{"compound": "NbC", "space_group": "P-6m2", "system": "+1.6% uniaxial strain along [0001], other dimensions held", "method": "hybrid DFT (HSE06)", "calculated band gap [eV]": 0.0, "experiment": "unstrained NbC (Fm-3m): band gap 0 eV (a metal, no gap)"}
{"compound": "cubic CaInF6", "space_group": "No. 225", "system": "(001) biaxial strain, ε_∥ = +3%, ε_⊥ = 0", "method": "DFT (r2SCAN)", "average in-plane stress (tensile positive) [GPa]": 3.535}
{"compound": "monoclinic Ba2CaTaSe6", "space_group": "No. 12", "method": "DFT (PBEsol)", "V/N [Å³ per atom]": 28}
{"compound": "tetragonal LuCu2GeP", "space_group": "No. 107", "method": "LDA (VWN)", "calculated band gap [eV]": 0.0}
{"compound": "monoclinic silicon dioxide", "space_group": "No. 9", "method": "HLE17", "electron band mass [m0]": 0.60, "experiment": "SiO2 (amorphous): electron mass 0.5 m_e (film, tunnelling effective mass, thermally grown thin oxide, Fowler-Nordheim tunnelling)"}
{"compound": "Bi3Se4", "space_group": "R-3m", "system": "-3% biaxial strain in the (0001) plane", "method": "DFT (LDA)", "density of states within about 0.2 eV of the Fermi energy [states/eV per atom]": 0.535, "average in-plane stress (tensile positive) [GPa]": -1.567}
{"compound": "tetragonal LaFe2Zn2C", "space_group": "No. 123", "system": "in the LaRu2Zn2C lattice", "method": "optB88-vdW", "density of states within about 0.2 eV of the Fermi energy [states/eV per atom]": 0.968, "spin polarization near the Fermi level [%]": -53.53, "largest atomic spin magnetic moment [μB]": 1.942}
{"compound": "hexagonal Pt2Al3", "space_group": "No. 194", "system": "at 6 gigapascals", "method": "DFT (PBEsol)", "density of states within about 0.2 eV of the Fermi energy [states/eV per atom]": 0.395}
{"compound": "monoclinic K2CaCd2Te4", "space_group": "No. 12", "method": "hybrid DFT (HSE06)", "formation energy per atom [eV per atom]": -1.1}
{"compound": "scheelite-type lutetium orthovanadate", "space_group": "No. 88", "system": "(110) biaxial strain, ε_∥ = -3.6%, ε_⊥ = 0", "method": "DFT (r2SCAN)", "electron band mass [m0]": 2.46}
{"compound": "rhombohedral InSbS2", "space_group": "No. 160", "system": "+0.75% biaxial strain parallel to (0001)", "method": "rVV10", "electron band mass [m0]": 0.30}
{"compound": "monoclinic Ca3Ag2AsP3", "space_group": "No. 8", "method": "DFT (r2SCAN)", "density of states within about 0.2 eV of the Fermi energy [states/eV per atom]": 0.444}
{"compound": "Ag7Ni", "space_group": "C2/m", "method": "DFT (PBEsol)", "lowest q = 0 optical phonon frequency ν_opt (minus sign if imaginary) [1/cm]": 62.50}
{"compound": "rhombohedral NbMoSe4", "space_group": "No. 160", "system": "at 2 gigapascals", "method": "rev-vdW-DF2", "density of states within about 0.4 eV of the Fermi energy [states/eV per atom]": 0.394}
{"compound": "Ta4Re", "space_group": "I4/m", "method": "DFT (PBEsol)", "density of states within about 0.2 eV of the Fermi energy [states/eV per atom]": 0.793}
{"compound": "rhombohedral In3Al2N2P3", "space_group": "No. 160", "system": "-3% biaxial strain parallel to (0001)", "method": "GAM", "energy difference ΔE with respect to the unstrained lattice [meV/atom]": 21.51, "average in-plane stress (tensile positive) [GPa]": -5.995}